First-principles data

We ran PBE on C4TaTiV2 [P2/c, #13] (under biaxial strain of +1.5% in the (100) plane) and found that its mean atomic volume is 10.1 Å³ per atom. We ran LDA on α-cobalt and found that its mean atomic volume is 10.0 Å³ per atom. Experiment gives it a volume of 11.07 Å³/atom (diffraction). When strontium titanate (SrTiO3) [R3m, #160] is calculated with MACE-MPA-0 (machine-learned potential), the mean atomic volume is 12.4 Å³ per atom. Measurements on SrTiO3 (Pm-3m) find a volume of 11.91 Å³/atom (diffraction). We ran PET-OMAD-S (machine-learned potential) on CaCo2Se4 [Fd-3m] and found that its mean atomic volume is 20.7 Å³ per atom. When Ge3N4 [P31c] (-1.5% biaxial strain in the (11-20) plane) is calculated with PBEsol, the mean atomic volume is 12.2 Å³ per atom. When TaNb4CN4 [P-6m2] is calculated with PBE, the mean atomic volume is 11.0 Å³ per atom. When AlAu [R-3m] is calculated with LDA, the mean atomic volume is 16.1 Å³ per atom. When AgGe2InLi4 [R-3m, #166] is calculated with PET-OMat-S (machine-learned potential), the mean atomic volume is 16.3 Å³ per atom. When Pd4Se3S5 [R3] (+3% biaxial strain in the (10-10) plane) is calculated with PET-OMat-S (machine-learned potential), the mean atomic volume is 19.2 Å³ per atom. We ran LDA on CrSbCl [P3m1] (remark: not the ground state) and found that its mean atomic volume is 21.6 Å³ per atom. We ran PBEsol on NbCo [Pm-3m] (-0.5% uniaxial strain along [111]) and found that its mean atomic volume is 14.0 Å³ per atom. We ran r2SCAN on ORb [P63/mmc, #194] and found that its mean atomic volume is 20.7 Å³ per atom. We ran CHGNet 0.3.0+D3(BJ) (machine-learned potential) on Li2NbO6Ta [R3, #146] and found that its mean atomic volume is 11.1 Å³ per atom. We ran MACE-MPA-0 (machine-learned potential) on LuNi2Si2 [I4/mmm, #139] and found that its mean atomic volume is 14.7 Å³ per atom. When GaNbSe4 [P2/m, #10] is calculated with PBE+D3(BJ), the mean atomic volume is 22.1 Å³ per atom. When Hf3O8Zr [Amm2, #38] is calculated with PBEsol, the mean atomic volume is 11.0 Å³ per atom. When InGa2AlO6 [R3] is calculated with PBE, the mean atomic volume is 10.4 Å³ per atom. When tetragonal lithium indium oxide (at 10 gigapascals) is calculated with PBEsol, the mean atomic volume is 10.0 Å³ per atom. We ran PBE+D3(BJ) on CoCuSb6 [Pmn21] and found that its mean atomic volume is 22.5 Å³ per atom. We ran PBE on pyrochlore bismuth stannate and found that its mean atomic volume is 14.1 Å³ per atom. We ran rev-vdW-DF2 on Cl2P2RuW [P-6m2, #187] and found that its mean atomic volume is 17.5 Å³ per atom. We ran PBEsol on wurtzite silver iodide and found that its mean atomic volume is 33.5 Å³ per atom. Measurements on it find a volume of 34.03 Å³/atom (diffraction). When Al2NP [P3m1, #156] is calculated with PBE, the mean atomic volume is 15.2 Å³ per atom. When AsBi2In2Sc [P-6m2, #187] is calculated with r²SCAN+rVV10, the mean atomic volume is 35.1 Å³ per atom. We ran PBE on HfLa2O6Pb [R-3, #148] (at 8 gigapascals) and found that its mean atomic volume is 15.3 Å³ per atom. We ran SevenNet-0 (machine-learned potential) on beta-B4LaO12Sc3 and found that its mean atomic volume is 11.4 Å³ per atom. In experiments on B4LaO12Sc3 (Cc), the volume is 11.10 Å³/atom (diffraction). We ran PBE on InPd [R-3m, #166] and found that its mean atomic volume is 19.0 Å³ per atom. We ran CHGNet 0.3.0 (machine-learned potential) on AlB4GaMn4 [C2/m, #12] and found that its mean atomic volume is 9.4 Å³ per atom. When C2SiSn3 [P3m1, #156] is calculated with rVV10, the mean atomic volume is 19.7 Å³ per atom. When CoO3Zn [R-3, #148] (uniaxially strained by -1% along [0001]) is calculated with MACE-MPA-0 (machine-learned potential), the mean atomic volume is 9.6 Å³ per atom. When W3MoO12 [Cm] is calculated with PET-OMat-S (machine-learned potential), the mean atomic volume is 14.4 Å³ per atom. We ran MACE-MPA-0 (machine-learned potential) on O9Pb2SnTi3 [P4/mmm, #123] and found that its mean atomic volume is 12.5 Å³ per atom.